Calculated properties

formula	space group	system	theory	remark	result	measured
Sb2AsS2	C2/m	-	QSGW	-	lowest direct quasiparticle bandgap at the QSGW level 1.09 eV	-
(102) TaNiP2 surface	Pnma	spin-restricted	r²SCAN	-	vacuum work function 4.87 eV	-
ordered As2Te2.5Se0.5	Cm	-	HSE06	-	computed Eg^dir 0.56 eV	-
TbIBr2	C2/m	-	rev-vdW-DF2	4f moments left out	total magnetic moment per atom 0.00 Bohr magnetons per atom	-
langasite-type Ca3Ga3TaSi2O14	-	temperature: 300	self-consistent phonons (a learned potential corrected by r2SCAN, on DFT's structure as the potential relaxed it when warm)	-	SCPH lowest static phonon frequency of the superlattice at 300 K with an interatomic potential corrected to the r2SCAN level 45 1/cm; static frequency of the softest cell-doubling mode at 300 K (SCPH, r2SCAN-corrected potential) 48 1/cm; static SCPH frequency of the lowest zone-center optical mode at 300 K using an r2SCAN-corrected MLIP 64 1/cm; static frequency of the lowest zone-center optical phonon, if polar, at 300 K (SCPH, r2SCAN-corrected potential) 64 1/cm; SCPH anharmonicity parameter σ at T = 300 K with quantum nuclear motion, using an interatomic potential corrected to the r2SCAN level 0.21; V(300 K) from SCPH with an ML potential corrected to r²SCAN 12.45 Å3/atom	volume 12.35 Å³/atom (diffraction)
orthorhombic SrPbO3	-	-	a search for hops corrected in HSE06 (with a learned potential, which alone relaxed some or all structures)	-	HSE06 hybrid-functional 3D percolation barrier for oxygen vacancy hopping 0.45 eV	-
Sc4CoGe8	Pmm2	-	PBEsol	-	D_calc 6.08 g/cc; energy relative to competing phases 31 meV per atom; electronic density of states at the Fermi level N(EF) 0.43 per eV per atom	-
Rh2Pt3	I4/mmm	-	r²SCAN	-	crystal elongation from the Wulff construction 1; flatness of the equilibrium crystal habit 1.1; Wulff-averaged surface energy 1.964 J m-2; formation energy of a 5-nanometer particle 0.209 eV per atom; degree of sphericity of the equilibrium crystal habit 0.93	-
DyCuW2O8	P2/c	-	r²SCAN	-	mean atomic volume 12.1 Å3/atom	-
ZnGaPS	R3m	-	HSE06	-	computed Eg^dir 2.90 eV	-
CaPtSi	P213	-	r²SCAN	-	D_calc 6.85 g/cc; energy relative to competing phases -34 meV per atom; cohesion energy 5.22 eV per atom; electronic density of states at the Fermi level N(EF) 0.18 per eV per atom	-
(110) Ag2GaTe3 surface	Cc	-	r2SCAN+rVV10	-	surface energy per unit area 0.39 J m-2	-
Cd2Ta2O7	Fd-3m	-	r²SCAN	-	total magnetic moment per atom 0.00 Bohr magnetons per atom	-
antiferroelectric PbZrO3	-	-	G0W0@r2SCAN	-	computed Eg (G0W0) 4.21 eV	-
AlHf3N2	P63/mmc	-	r2SCAN, Reuss's bound at 300 K	-	r2SCAN-calculated K_Reuss at 300 K 185.5 GPa	-
(01-12) Zr2MnFe3 surface	R-3m	-	r²SCAN	-	surface energy per unit area 2.41 J m-2	-
4H-BaRuO3	P63/mmc	-	r²SCAN	-	formation enthalpy -2.05 eV per atom	-
Li5TaO5	C2/m	-	r²SCAN	-	electron polaron level depth (E_CBM − ε_pol) 1.05 eV; self-trapping energy of the electron polaron 0.42 eV; depth of the self-trapped electron level on Ta 1.05 eV	-
(101) Ag2Al2TeSe3 surface	C2	-	RPBE	relaxed again to a volume 8% larger than its try's	E_ads(H) from RPBE 0.22 eV	-
(011) BaCuScS3 surface	Cmcm	-	r2SCAN+rVV10	-	surface energy per unit area 0.73 J m-2	-
Sr7Cu8ZnO16	Cm	-	r2SCAN+U	-	formation enthalpy -1.84 eV per atom	-
SbSiTe3	R-3	-	r2SCAN+D4	-	sliding barrier ΔE_slide 1.31 meV/Å^2; energy barrier for interlayer sliding at the more resistant gap if two exist 1.31 meV/Å^2	-
Nd4Ga2O9	P21/c	-	HSE06	4f levels left out	computed band gap Eg 5.18 eV	-
RaGd2O4	Pnma	-	r²SCAN	-	bulk modulus B 116 GPa	-